DFT results

We ran revPBE on Au (Fm-3m) and found that its N(E) within ~0.2 eV of E$_{F}$ is 0.295 states/eV per atom, its mean magnitude of the group velocity on the Fermi surface is 13.21 10⁵ m/s, its Voigt–Reuss–Hill shear modulus is 17.15 GPa, its Young's modulus (Voigt–Reuss–Hill average) is 49.25 GPa, its C11 is 141.8 GPa and its C12 is 121.4 GPa. Measurements on Au (Fm-3m) find a shear modulus of 27 GPa (fcc), a Young's modulus of 80 GPa (fcc, 293 K), a C11 of 191 GPa (cubic, 298 K) and a C12 of 169.7 GPa (single crystal, 0 K).